Simulation summary

Sb2Te3, sheet, -3% biaxial strain in its plane | PBE (remark: without LO-TO splitting) | top optical phonon: 180 cm-1
ScGaSb2 [R-3m] | PET-MAD-S 1.6 (machine-learned potential) (remark: without LO-TO splitting) | top optical phonon: 205 cm-1
ZrS2 [P-3m1], -2.25% biaxial strain in the (0001) plane, other dimensions held | PBE+D3(BJ) (remark: without LO-TO splitting) | top optical phonon: 342 cm-1; vs experiment: unstrained ZrS2 (1T trigonal, P-3m1): highest zone-centre phonon = 334 cm⁻¹ (300 K, micro-Raman spectroscopy)
hcp Pd [P63/mmc], -2% biaxial strain in the (10-10) plane | GFN1-xTB (tight binding) (remark: without LO-TO splitting) | top optical phonon: 188 cm-1
MgHfAs2 [I-42d] | PET-OMat-S (machine-learned potential) (remark: without LO-TO splitting) | top optical phonon: 241 cm-1
1T-hafnium(IV) selenide [P-3m1] | optB88-vdW (remark: without LO-TO splitting) | top optical phonon: 211 cm-1
CdTiPAs [R3m], +1% biaxial strain in the (0001) plane | PET-MAD-S 1.6 (machine-learned potential) (remark: without LO-TO splitting) | top optical phonon: 423 cm-1
Ga3Al2P3As2 [R3m] | PBEsol (remark: without LO-TO splitting) | top optical phonon: 445 cm-1
MgSnS2 [P4/mmm] | MACE-MPA-0 (machine-learned potential) (remark: without LO-TO splitting) | top optical phonon: 182 cm-1
Fe4CoNi5 [P4/mmm] | EAM (force field) (remark: without LO-TO splitting) | top optical phonon: 305 cm-1
CaCl2-type calcium dibromide [Pnnm], under biaxial strain of -1.2% in the (100) plane | MACE-MPA-0 (machine-learned potential) (remark: without LO-TO splitting) | top optical phonon: 201 cm-1
CsCl-type ruthenium monoaluminide | r2SCAN+rVV10 (remark: without LO-TO splitting) | top optical phonon: 328 cm-1
Sr2ScNbO6 [P4/mmm] | SevenNet-l3i5 (machine-learned potential) (remark: without LO-TO splitting) | top optical phonon: 756 cm-1
WMo [Cmmm] | PET-OMat-S (machine-learned potential) (remark: without LO-TO splitting) | top optical phonon: 240 cm-1
InS (indium(II) sulfide) [C2/m] | SevenNet-0+D3(BJ) (machine-learned potential) (remark: without LO-TO splitting) | top optical phonon: 287 cm-1; vs experiment: InS (Pnnm): highest zone-centre phonon = 317.6 cm⁻¹ (single crystal, 300 K, Raman scattering)
Cd2HfGeO6 [R3] | PET-MAD-S 1.6 (machine-learned potential) (remark: without LO-TO splitting) | top optical phonon: 679 cm-1
FeCoPtNi [Pmmm] | EAM (force field) (remark: without LO-TO splitting) | top optical phonon: 278 cm-1
ordered Ge0.25Si0.75 [P-4m2], under biaxial strain of +3.6% in the (100) plane | PBEsol (remark: without LO-TO splitting) | top optical phonon: 468 cm-1; vs experiment: Ge0.25Si0.75 (diamond-type random alloy, Fd-3m): highest zone-centre phonon = 502 cm⁻¹ (film, 300 K, Raman scattering)
CdCaF4 [Cmmm] | PBEsol (remark: without LO-TO splitting) | top optical phonon: 444 cm-1
La2O3 (lanthanum sesquioxide) [P-3m1], under biaxial strain of -1.2% in the (10-10) plane | r2SCAN+D4 (remark: without LO-TO splitting) | top optical phonon: 450 cm-1; vs experiment: unstrained La2O3 (P-3m1): highest zone-centre phonon = 408 cm⁻¹ (single crystal, Raman spectroscopy)
PtNi3Ti2Si2 [Pm] | SevenNet-l3i5 (machine-learned potential) (remark: without LO-TO splitting) | top optical phonon: 357 cm-1
CaOsSe3 [I4/mcm] | MACE-MPA-0 (machine-learned potential) (remark: without LO-TO splitting) | top optical phonon: 235 cm-1
HfZrN2 [P4/mmm] | PBE (remark: without LO-TO splitting) | top optical phonon: 512 cm-1
Sc2InGaS6 [P-6m2] | MACE-MPA-0 (machine-learned potential) (remark: without LO-TO splitting) | top optical phonon: 384 cm-1
InAs (indium monoarsenide), under biaxial strain of +3% in the (110) plane | GFN1-xTB (tight binding) (remark: without LO-TO splitting) | top optical phonon: 217 cm-1; vs experiment: unstrained InAs (F-43m): highest zone-centre phonon = 221.8 cm⁻¹ (polycrystal, 295 K, micro-Raman)
Cu2InAlO4 [P-3m1], keeping the Cu2GaAlO4 lattice | PBEsol (remark: without LO-TO splitting) | top optical phonon: 863 cm-1
RuNiCuAl2 [I4mm] | MACE-MPA-0 (machine-learned potential) (remark: without LO-TO splitting) | top optical phonon: 334 cm-1
InSc3O6 [R3] | MACE-MPA-0 (machine-learned potential) (remark: without LO-TO splitting) | top optical phonon: 607 cm-1
Co10Pt5Ni [Pm] | PET-OMat-S (machine-learned potential) (remark: without LO-TO splitting) | top optical phonon: 255 cm-1
NbTe2 [R3m] | rVV10 (remark: without LO-TO splitting) | top optical phonon: 223 cm-1; vs experiment: NbTe2 (monoclinic distorted 1T, C2/m): highest zone-centre phonon = 254.1 cm⁻¹ (Raman spectroscopy)
HfSi2C3 [P3m1] | SevenNet-0 (machine-learned potential) (remark: without LO-TO splitting) | top optical phonon: 835 cm-1
Hg2SeTe [R3m] | PBE (remark: without LO-TO splitting) | top optical phonon: 148 cm-1